compound  symmetry  system  method  remark  VBM depth below vacuum [eV]  experimental value
scheelite O4SrW  I4_1/a, no. 88  (101)-oriented surface, terminated by Sr over O, from the bulk band edges  r2SCAN meta-GGA  -  6.06  -
S3Sn2  P2_1/m, no. 11  (001)-oriented surface, terminated by Sn over S, from the bulk band edges  r2SCAN+rVV10  -  4.93  S3Sn2 (Pnma): ionisation energy = 4.66 eV (single crystal, XPS valence band edge and secondary electron cutoff)
rhombohedral I3Sb  -  (10-14)-oriented surface, terminated by half a plane of I over SbI2, from the bulk band edges  HSE06 hybrid DFT  -  6.37  -
Cr2S4V  C2/m, no. 12  (20-1)-oriented surface, terminated by S over Cr, from the bulk band edges  HSE06 hybrid DFT  -  5.93  -
CaF6Ti  Fm-3m, no. 225  (100)-oriented surface, terminated by F over CaTiF4, from the bulk band edges  r2SCAN meta-GGA  -  9.93  -
wurtzite BeO  P63mc  (21-30) surface, ending in BeO over BeO, from the bulk band edges  HSE06 hybrid DFT  -  8.40  -
F2MnSr2Te2  P-4m2, no. 115  (110)-oriented surface, terminated by Sr2Te2 over MnF2, from the bulk band edges  HSE06 hybrid DFT  -  5.09  -
C2H4LiO5P  P2_1/c, no. 14  (001)-oriented surface, terminated by H over H (out of HO), O (out of HO), H, C, half a plane of O, P, half a plane of O, C, H (out of HO), O (out of HO), LiO and H, from the bulk band edges  r2SCAN+rVV10  -  7.06  -
C18H20N4NiO6  P-1, no. 2  (001)-oriented surface, terminated by H over H, C, H, N, 2 C, CH, 2 C and N, from the bulk band edges  r2SCAN+rVV10  -  3.33  -
Ba3CaSn2  Ibam  (011) surface, ending in Sn over Ba, from the bulk band edges  HSE06 hybrid DFT  -  3.11  -
As2SSe2  R-3m, no. 166  (0001)-oriented surface, terminated by Se over As, from the bulk band edges  HSE06 hybrid DFT  -  5.32  -
C12H6KN4O2S  P21/m  (001) surface, ending in H over H and C, from the bulk band edges  HSE06 hybrid DFT  -  4.15  -
Cu2Er2O5  Pna2_1, no. 33  (001)-oriented surface, terminated by half a plane of O over Cu, from the bulk band edges  HSE06 hybrid DFT  4f levels left out  6.81  -
clinosafflorite (As2Co)  -  (100)-oriented surface, terminated by As over Co, from the bulk band edges  HSE06 hybrid DFT  -  5.36  -
stannite Cu2SiTe4Zn  I-42m, no. 121  (110)-oriented surface, terminated by ZnSiTe2 over Cu2Te2, from the bulk band edges  r2SCAN+rVV10  -  4.96  -
wurtz-stannite AgCd2GaS4  -  (100)-oriented surface, terminated by S over 2 Cd, from the bulk band edges  HSE06 hybrid DFT  -  6.56  -